First-principles data

At the SevenNet-l3i5 (machine-learned potential) level, Cd4Bi3SbO14 (C2/m) shows a lowest optical phonon at the zone centre (negative if imaginary) of -28.71 cm⁻¹.
According to mBEEF, Nb2Co3NiSi6 (No. 160) (remark: doubtful: it includes the strain energy of another functional's geometry) has a formation energy of -0.3 eV per atom.
According to evGW0@r2SCAN, Ge3SeTe2 (No. 156) has a calculated smallest direct gap of 0.784 eV.
According to MACE-MPA-0 (machine-learned potential), Ni5Si2 (No. 15) has a formation energy of -0.5 eV per atom. When Ni5Si2 (P321) is measured, the formation enthalpy is -302 kJ/mol (298 K).
According to HSEsol, SnIn6Te10 (No. 166) (fixed SnSb6Te10 cell) has a calculated band gap of 0.0 eV.
According to HSE06 hybrid DFT, HfNb2AlC2 (No. 194) (remark: doubtful: it includes the strain energy of another functional's geometry) has a formation energy of -0.8 eV per atom.
According to MACE-MPA-0 (machine-learned potential), MnCoZrSi2 (No. 119) has a bulk modulus of 165 GPa.
At the r2SCAN meta-GGA level, BeMg3S4 (I-42m) shows an electron effective mass of 0.43 electron masses.
According to DFT (PBEsol), CsCdCoH6 (No. 149) (at 9 gigapascals) has a volume of 11 Å³ per atom.
According to r2SCAN meta-GGA, LaPt5 (No. 160) has a volume of 18 Å³ per atom. As measured, LaPt5 (P6/mmm) has a volume of 18.42 Å³/atom (diffraction).
According to PET-OMat-S (machine-learned potential), ordered Cs0.5K2.5P (No. 156) has an elastic constant C44 of 5.39 GPa, a Poisson's ratio (Hill average) of 0.327, a longitudinal speed of sound in a polycrystal of 3.050 km/s, a transverse speed of sound in a polycrystal of 1.546 km/s and an elastic Debye temperature of 153.2 K.
According to HSE06 hybrid DFT, LaRu12B6 (No. 166) has a volume of 12 Å³ per atom.
At the PET-OMAD-S (machine-learned potential) level, La3ZrIr2Rh2 (P4mm) shows a bulk modulus of 111 GPa.
According to SOGGA, Ba2SrV2O8 (R-3m) has an electron effective mass of 1.74 electron masses.
According to DFT (PBEsol), MgNa2SnTe4 (No. 82) has a lowest optical phonon at the zone centre (negative if imaginary) of 27.79 cm⁻¹, a mean electronic relative permittivity of 6.415 and a long-wavelength refractive index (mean over directions) of 2.533.
According to PBEsol+DMFT, Ti3VC2P2 (No. 164) has a largest lasting moment of a d shell in the paramagnet of 0.144 μB, a largest instantaneous moment of a d shell of 1.786 μB and a mass enhancement of the quasiparticles of 1.130.